DFT results

CGe₄Si₇ (Cm, no. 8) by DFT-r2SCAN → mean C-site bond distance (CN = 4) 2.089 Å
Mn₂SbPSe₆ (R3, no. 146), biaxially strained by +2.4% in the (0001) plane, cell otherwise fixed by rVV10 → near-Fermi-level density of states (DOS, window half-width ≈ 0.2 eV) 0.360 states/eV per atom, spin polarisation in the vicinity of the Fermi level 97.44 %, largest atomic spin magnetic moment 3.829 Bohr magnetons, strain-induced change in total energy 9.049 meV per atom, average of the two in-plane principal stresses (tension taken as positive) 2.359 GPa
ScCu2GaO4 (C2/m) by DFT (LDA) → cell volume per atom 11.5 Å3/atom
MgLaScO₄ (I4mm, no. 107) by SCAN → calculated smallest valence-to-conduction band gap at the same k-point 3.354 eV
In2AlAs2Sb (P3m1) by DFT-PBEsol → cell volume per atom 28.4 Å3/atom
AlBN₂ (P3m1, no. 156), biaxial ε∥ = -2.4%, (0001) plane by DFT-PBEsol → calculated smallest valence-to-conduction band gap at the same k-point 4.987 eV
CaVS3 (P4mm), spins ferromagnetic by DFT-PBE → ΔHf -1.09 eV per atom
Lu₃NbO₇ (Cmcm, no. 63) by AM05 → calculated band gap 2.81 eV [experiment: Lu3NbO7 (alloy, Fm-3m): band gap = 3.8 eV (absorption edge in optical transmission)]
TiMoRu₂ (P4/mmm, no. 123), at the lattice parameters of TiTaRu₂ by MS2 → near-Fermi-level density of states (DOS, window half-width ≈ 0.2 eV) 0.802 states/eV per atom, mean magnitude of the group velocity on the Fermi surface 3.524 10⁵ m/s
GaAlB₂N₄ (P-6m2, no. 187), P = 1 GPa by PBE0@PBE → calculated band gap 4.40 eV
Sr₂RuNbO₆ (P4/mmm, no. 123), biaxial ε∥ = -4.5%, (001) plane by DFT-PBE → strain-induced change in total energy 75.39 meV per atom, average of the two in-plane principal stresses (tension taken as positive) -22.65 GPa
InGaSb₂ (P3m1, no. 156) by DFT-PBE → minimum optical phonon frequency ω_min at the Γ point (imaginary modes negative) 32.86 1/cm